* GeSi5 (P-1): GGA-PBEsol a-axis length 3.877 Å, b 6.716 Å, c 10.23 Å
* Mo5W2 (C2/m): SevenNet-l3i5 (machine-learned potential) (remark: without LO-TO splitting) maximum zone-center phonon frequency (no LO-TO splitting) 204 cm^-1
* WSeTe (P63mc), ultrathin sheet, number of layers: 3: HSE06@PBE (remark: doubtful: the step to a band edge, which was taken from another method's bands, may not hold here) conduction band minimum below the vacuum level 4.7 eV
* ordered Hf0.25Zr0.5Ti0.25Si (Pm), Ti-site Mo (Mo_Ti), site fraction 1/4: r²SCAN energy of substitution 1.3 eV
* AlGa3In2P6 (Cm): GGA-PBEsol a-axis length 20.49 Å, b 3.938 Å, c 6.493 Å, lattice angle β of the conventional cell 90.03 deg
* In2Rb2Br3F3 (R3m): LDA enthalpy of formation -2.0 eV/atom
* Ga2AlIn3P3As3(10-10) slab (P31m), 12.3 Å thick film: GGA-PBE surface energy σ 0.4 J/m2
* SnS2 (I-42d), (110) surface, 8.7 Å film: GGA-PBE avg. NN distance r_NN 2.362 Å, separation of the film's two opposite outermost atomic planes 8.471 Å, minimum interatomic distance 2.227 Å
* 4H-zinc(II) sulfide, Zn-site Ga (Ga_Zn) (site 1 of 2), site fraction 1/16: GGA-PBEsol a-axis length 3.805 Å, c 12.46 Å, ⟨d_NN⟩ (dopant site, 4-fold coordination) 2.421 Å, lattice volume change on a per-atom basis 1.322 %
* CuBa2O2Cl (R-3m): GGA-PBEsol a-axis length 4.232 Å, c 28.12 Å [experiment: a = 4.264, c = 28.57 Å (X-ray diffraction)]
* CaSiGe(11-20) slab (R3m), 5.8 Å thick film: r²SCAN+D3(BJ) density of electronic states g(E) within roughly 0.2 eV on either side of the Fermi level 0.759 states/eV per atom
* rock salt rubidium fluoride: LDA atomic volume 20 Å³ per atom [experiment: volume = 22.43 Å³/atom (diffraction)]
* alpha-BFO: GGA-PBE a-axis length 5.629 Å, c 14.03 Å [experiment: a = 5.58, c = 13.9 Å (rhombohedrally distorted perovskite R3c)]
* ordered Mg0.5Cd0.5Sn0.5Ge0.5O3 (R3): r²SCAN (remark: doubtful: it includes the strain energy of another functional's geometry) energy of mixing ΔE_mix (reference states: Cd2SnGeO6 and Mg2SnGeO6, both in space group R3) 14.37 meV atom⁻¹
* ordered Ta0.5Nb0.5C (P-6m2), neutral Nb vacancy (V_Nb), cell size N_atoms = 32: GGA-PBEsol (remark: doubtful) density of electronic states g(E) within roughly 0.4 eV on either side of the Fermi level 0.349 states/eV per atom
* Mg2Li3(110) slab (C2/m), 9.1 Å thick film: GGA-PBE work function 3.2 eV
* NbRu3 (P4/mmm), Cu substituting for Ru (site 2 of 2), under -1.6% of biaxial strain in the (001) plane, 4.17% Cu: GGA-PBE density of electronic states g(E) within roughly 0.4 eV on either side of the Fermi level 1.004 states/eV per atom
* vacancy-ordered double perovskite cesium hexaiodoplatinate, neutral native Pt interstitial (Pt_i), cell size N_atoms = 36: GGA-PBEsol maximum change in position of a host atom 0.242 Å
* alpha-tin(II) selenide (Pnma): HSE06@PBE theoretical E_g 1.0 eV [experiment: band gap = 0.9 eV (orthorhombic)]
* Cd2PCl (R3m), neutral Cl vacancy (V_Cl), cell size N_atoms = 28: GGA-PBEsol mean radial displacement of the defect's first coordination shell (positive outward) -0.579 Å, maximum change in position of a host atom 0.842 Å
* Ge2SiN4 (Imma), Ge-site Sb (Sb_Ge) (6-fold site), site fraction 1/8: GGA-PBEsol (remark: doubtful) lattice volume change on a per-atom basis 3.777 %
* NbMo2 (Fmmm), (100) surface, 4.8 Å film: GGA-PBE surface energy σ 3.1 J/m2
* ordered In0.5Ga0.5Se0.5Te0.5 (Cm), ultrathin sheet, number of layers: 3: HSE06@PBE (remark: doubtful) conduction band minimum below the vacuum level 4.5 eV
* In3AsSb2 (Imm2): PBE+D4 theoretical E_g 0.0 eV
* PdNa2C2 (P-3m1): r²SCAN atomic volume 18 Å³ per atom
* ordered Al0.6Ga0.4P0.6As0.4 (Cm): r²SCAN (remark: doubtful) electron effective mass m* 0.36 m₀
* β-Si3N4 (P63/m), neutral Si interstitial, 28-atom cell, N-rich: BLYP (remark: doubtful: it includes the strain energy of another functional's geometry) formation enthalpy 9.8 eV
* Mo2WNbS8 (P1), neutral S vacancy (V_S) (site 1 of 8), cell size N_atoms = 24: PBE+D3(BJ) (remark: doubtful: it relaxed to a cell whose proportions differ from the given one's by over 8%) density of electronic states g(E) within roughly 0.4 eV on either side of the Fermi level 0.295 states/eV per atom
* D022 Ga3Nb(100) slab, 5.7 Å thick film: GGA-PBE density of electronic states g(E) within roughly 0.2 eV on either side of the Fermi level 0.747 states/eV per atom
* TaPbS2 (P63/mmc), (11-20) surface, 6.8 Å film: GGA-PBEsol work function 4.1 eV
* ordered BeZn2TeS0.5Se1.5 (Cm): GGA-PBE electron effective mass m* 0.17 m₀
* ordered GaSe0.625S0.375 (Cm), neutral native S interstitial (S_i), 32-atom cell, μ_i = μ_i(pure element): MACE-MPA-0 (machine-learned potential) (remark: doubtful: it includes the strain energy of another functional's geometry) formation enthalpy 1.2 eV